With PBE, we obtain for cubic cesium lead bromide a computed bandgap of 1.78 eV. Calculations on the (11-20) surface of AlBAs2 in R3m (12.8 Å film) with HSE06 yield a computed bandgap of 0.79 eV. With PBE, we obtain for a (11-20)-oriented surface of Sn2PdAu in P-3m1 (slab thickness = 4.2 Å) a computed bandgap of 0.00 eV. Measurements on bulk KF (rocksalt, Fm-3m) find a band gap of 10.7 eV. With HSE06@PBE, we obtain for a (110)-oriented surface of rocksalt potassium fluoride (slab thickness = 5.6 Å) a computed bandgap of 6.38 eV. Measurements on bulk ZrSi2 (Cmcm) find a band gap of 0 eV (metallic, no gap). Calculations on the (110) surface of ZrSi2 in Cmcm (7.1 Å film) with r2SCAN yield a computed bandgap of 0.00 eV. When Ga2O3 (R-3c) is measured, the band gap is 5.1 eV (α, corundum). Calculations on alpha-gallium(III) oxide in R-3c with GW (G₀W₀@PBE) yield a computed bandgap of 4.51 eV. With PBEsol, we obtain for a (001)-oriented surface of η-Sn4Au in Ccce (slab thickness = 9.7 Å) a computed bandgap of 0.00 eV. Calculations on Sb7AsS12 in Pm with PBE0@PBE yield a computed bandgap of 2.24 eV. Calculations on the (110) surface of TiNbRuAl2 in I4mm (6.5 Å film) with PBEsol yield a computed bandgap of 0.00 eV. With PBE, we obtain for a (11-20)-oriented surface of FeNi in R-3m (slab thickness = 7.6 Å) a computed bandgap of 0.00 eV. With LDA, we obtain for In2SeS in P3m1 a computed bandgap of 0.31 eV. With PBE0@PBE, we obtain for NaBaP in P-62m a computed bandgap of 2.20 eV. With r2SCAN, we obtain for a (11-20)-oriented surface of ReMgN2 in P63/mmc (slab thickness = 7.2 Å) a computed bandgap of 0.00 eV. As measured, LiCl (Fm-3m) has a band gap of 9.4 eV (NaCl structure). Calculations on rocksalt lithium chloride with HSEsol yield a computed bandgap of 7.53 eV. Measurements on ZnF2 (P42/mnm) find a band gap of 7.0 eV. Calculations on rutile ZnF2 in P42/mnm with HSE06@PBE yield a computed bandgap of 6.09 eV. Calculations on ZnCdMgO3 in C2/m with HSE06@PBE yield a computed bandgap of 2.45 eV. Calculations on AuIn4 in C2/m with rSCAN yield a computed bandgap of 0.00 eV. With PBE+D3(BJ), we obtain for Zn2Ba3As4 in C2/m a computed bandgap of 0.00 eV. With HSE06, we obtain for a (11-20)-oriented surface of ZnCdMg2O4 in P3m1 (slab thickness = 5.0 Å) a computed bandgap of 3.29 eV. With PBE+D3(BJ), we obtain for MoW2ReTe8 in Pm a computed bandgap of 0.00 eV. When GaSe (P-6m2) is measured, the optical gap is 2.4 eV (film, 2 layers, photoluminescence). Calculations on a 2D sheet of 2H epsilon-gallium selenide (number of layers: 4) with HSE06@PBE yield a computed bandgap of 1.78 eV. Calculations on the (111) surface of antifluorite Li2Se in Fm-3m (17.4 Å film) with HSE06@PBE yield a computed bandgap of 3.99 eV. When AgP2BiSe6 (R-3) is measured, the band gap is 1.44 eV (single crystal, optical transmission). With PBEsol, we obtain for AgP2BiSe6 in P21 a computed bandgap of 1.68 eV. With LDA, we obtain for the (10-10) surface of NbSiC2 in P63mc (13.8 Å film) a computed bandgap of 0.00 eV. With r2SCAN, we obtain for ReMoS2Se2 in Cm a computed bandgap of 0.00 eV. Calculations on a (110)-oriented surface of CdMn2Si in P4/mmm (slab thickness = 3.9 Å) with PBEsol yield a computed bandgap of 0.00 eV. In the lab, bulk Fe2O3 (hematite, R-3c) shows a band gap of 2.2 eV. Calculations on the (0001) surface of Fe2O3 in R-3c (8.8 Å film) with PBE yield a computed bandgap of 0.00 eV. Calculations on the (11-20) surface of CoZnTe2 in R3m (6.2 Å film) with PBEsol yield a computed bandgap of 0.00 eV. Calculations on Ti2OS2 in P-6m2 with PBE yield a computed bandgap of 0.00 eV. With HSE06@PBE, we obtain for a (11-20)-oriented surface of cesium dichloroiodide (CsICl2) in R-3m (slab thickness = 15.0 Å) a computed bandgap of 3.17 eV. With LDA, we obtain for the (0001) surface of WCoAl in P3112 (4.3 Å film) a computed bandgap of 0.00 eV. When MoO3 (Pnma) is measured, the band gap is 3.2 eV (orthorhombic alpha-MoO3). Calculations on alpha-molybdenum(VI) oxide with PBE0@PBE yield a computed bandgap of 4.04 eV.